Re3WS6Se2 (P3m1) by PBE+D3(BJ) => volume 17.7 Å³/atom
YLuSiGeO7 (P1) by DFT-PBEsol => volume 13.2 Å³/atom
SnTiBa2O6 (Fm-3m, no. 225) by DFT (LDA) => volume 13.0 Å³/atom
Mg4AsBrCl4 (Amm2, no. 38) by DFT (LDA) => volume 24.1 Å³/atom
Zn2AsBr (R3m, no. 160) by PET-OMAD-S+D3(BJ) (machine-learned potential) => volume 23.5 Å³/atom
AuK2RbO (P4/mmm, no. 123) by DFT-PBE => volume 32.3 Å³/atom
Fe2Mn (Cmmm, no. 65) by DFT-PBE => volume 11.2 Å³/atom
NiCoGeSi (Pmc21, no. 26) by PET-OMat-S (machine-learned potential) => volume 12.7 Å³/atom
Al2CaSi2 (P-3m1, no. 164) by DFT-PBE => volume 21.2 Å³/atom; vs measured: volume = 21.11 Å³/atom (diffraction)
AlInPSb (R3m, no. 160) by DFT-PBEsol => volume 27.0 Å³/atom
NaBiTi2O6 (C2/m) by MACE-MPA-0 (machine-learned potential) => volume 15.9 Å³/atom
rock-salt GeTe by DFT-PBE => volume 27.8 Å³/atom; vs measured: volume = 27.27 Å³/atom (diffraction)
Nb6AlSn (Pm-3) by DFT-PBEsol => volume 17.6 Å³/atom
Zr2Hf2Ba4S11O (I4/mmm, no. 139) by SevenNet-0 (machine-learned potential) => volume 25.0 Å³/atom
VTaN (P4/nmm, no. 129) by DFT-PBE => volume 11.7 Å³/atom
Cs2CdCl3F (I4mm) by PBE+D3(BJ) => volume 31.4 Å³/atom
Cd3SSeTe (Cm) by DFT-PBE => volume 30.5 Å³/atom
Mn7VC2 (P4/mmm, no. 123) by DFT (LDA) (remark: doubtful) => volume 10.1 Å³/atom
Zn2BVAs4 (I-4, no. 82) by PET-OMAD-S (machine-learned potential) => volume 19.5 Å³/atom
MoWSe4 (P-6m2, no. 187) by PBE+D3(BJ) => volume 19.8 Å³/atom
Sb4Se3Te3 (P1, no. 1) by PBE+D3(BJ) => volume 29.1 Å³/atom
Sn2GeSi3N8 (Pm, no. 6) by DFT-PBEsol => volume 12.9 Å³/atom
Zr3HfGe4Si4 (C222, no. 21) by PET-OMat-S (machine-learned potential) => volume 17.4 Å³/atom
SnHf2GeO8 (I-4m2, no. 119) by MACE-MPA-0+D3(BJ) (machine-learned potential) => volume 12.5 Å³/atom
Ga2InSc2YN6 (Cm, no. 8) by DFT (r2SCAN) => volume 11.6 Å³/atom
VOCl (Pmmn) by PBE+D3(BJ) => volume 16.1 Å³/atom; vs measured: volume = 16.44 Å³/atom (diffraction)
BiSbTe3 (R3m, no. 160) by r²SCAN+D3(BJ) => volume 33.8 Å³/atom
Hf2SrBaO6 (I-42m, no. 121) by DFT-PBEsol => volume 13.9 Å³/atom
VNbAs2Br2 (Cm) by PBE+D3(BJ) => volume 20.7 Å³/atom
YInGa4Al2N8 (Cm) by BLYP => volume 13.3 Å³/atom
MoGeSi (I4mm) by DFT-PBEsol => volume 14.0 Å³/atom
InSb-I by DFT-PBEsol => volume 34.3 Å³/atom; vs measured: volume = 33.98 Å³/atom (diffraction)